Computed values

* SbNS2Cl6 in No. 71, at 1 GPa: r2SCAN+D3(BJ) V/N 24.1 Å³/atom [experiment: SbNS2Cl6 (Immm) at ambient pressure: volume = 26.22 Å³/atom (diffraction)]
* YAlC in No. 63: r2SCAN+D3(BJ) V/N 16.2 Å³/atom
* Hg2GeTe4 in No. 82: r²SCAN V/N 33.6 Å³/atom
* Ge3C in No. 166, +1.6% biaxial strain in the (0001) plane: DFT-LDA V/N 16.8 Å³/atom
* GaB2P3 in P3m1: HSE V/N 14.2 Å³/atom
* Mg2CdO3 in No. 187: SCAN+rVV10 V/N 12.7 Å³/atom
* Pb2SeTe in Pmm2: r²SCAN V/N 32.8 Å³/atom
* stannite Cu2CdSnS4 in I-42m, +3.6% uniaxial strain along [100]: HSE V/N 21.7 Å³/atom
* PN2F5 in P1: vdW-DF2 V/N 14.6 Å³/atom
* wurtzite ZnS in No. 186: GGA-PBEsol V/N 19.2 Å³/atom [experiment: volume = 19.81 Å³/atom (diffraction)]
* IrCuGa4 in No. 123: GGA-PBEsol V/N 16.4 Å³/atom
* Al2CS in No. 122: GGA-PBEsol V/N 15.2 Å³/atom